Computed values

In experiments on CaPtO3 (Cmcm), the volume is 11.40 Å³/atom (diffraction). PBEsol, at 300 K with vibrations, on the crystal relaxed again in that predicts that post-perovskite CaPtO3 has an average volume per atom of 11 A^3/atom.

LDA predicts that delafossite CuInO2 [R-3m] has a highest zone-center phonon frequency with LO-TO splitting of 727 1/cm.

G₀W₀@r2SCAN, plus r2SCAN's shift by spin-orbit coupling gives Cs2Hg3I8 [Cm] (on the r2SCAN+rVV10 structure) a theoretical smallest direct gap of 3.04 eV.

r2SCANh predicts that Cs2SnI6 double perovskite has a theoretical band-gap energy of 1.0 eV.

As measured, Eu2O2(SO4) (C2/c) has a volume of 12.36 Å³/atom (diffraction). HSE06 predicts that Eu2O2(SO4) [C2/c] has an average volume per atom of 12 A^3/atom.

As measured, CrBr3 (R-3) has a formation enthalpy of -432.6 kJ/mol (298.15 K). revPBE+D3 predicts that rhombohedral CrBr3 (remark: D3 may have made this false) has a formation energy of -0.8 eV/atom.

In the lab, P4O10 (R3c) shows a volume of 14.59 Å³/atom (diffraction). HSE06 gives hexagonal P4O10 an average volume per atom of 18 A^3/atom.

Measurements on NaI (Fm-3m) find a longitudinal speed of sound of 2.72 km/s (298 K), a transverse speed of sound of 1.518 km/s (NaCl structure, polycrystal, derived from elastic constants and density, VRH average) and a Debye temperature of 156.1 K (rock salt, from elastic constants). optB88-vdW predicts that rocksalt NaI has a longitudinal sound speed cl of 2.89 km s⁻¹, a transverse speed of sound of 1.65 km s⁻¹ and a T_Debye of 167 K.

Experiment gives FePd3 (Pm-3m) a = 3.848 Å (L1_2). HSEsol predicts that L12 FePd3 [Pm-3m] has a lattice parameter along the a axis of 3.829 Å.

Experimentally, NiF2 (P42/mnm) has a band gap of 9.0 eV. PBEsol predicts that rutile NiF2 [P42/mnm] has a theoretical smallest direct gap of 1.16 eV.

In experiments on TiRu (Pm-3m), a = 3.067 Å (B2). AM05 predicts that B2 TiRu has a lattice parameter along the a axis of 3.042 Å.

Experimentally, TbN (Fm-3m) has a = 4.936 Å (NaCl type). LDA predicts that NaCl-type TbN has a lattice parameter along the a axis of 4.850 Å.

When NdFeO3 (Pnma) is measured, the volume is 11.82 Å³/atom (293 K, diffraction). r2SCAN gives neodymium orthoferrite (NdFeO3) an average volume per atom of 12 A^3/atom.

As measured, RbPb2Br5 (I4/mcm) has an optical gap of 3.51 eV (tetragonal layered, powder, optical absorption spectroscopy). rVV10 predicts that RbPb2Br5 [I4/mcm] has a theoretical band-gap energy of 2.9 eV.

LAK predicts that K2Mn(SO4)2·2H2O [P-1] has a site-resolved spin magnetic moment of Mn of 4.28 μ_B.

When Tm (P63/mmc) is measured, the ordered moment is 7 μB (hexagonal, for Tm, neutron diffraction). LDA gives hcp Tm [P63/mmc] (remark: 4f moments left out) a site-resolved spin magnetic moment of Tm of 0.00 μ_B.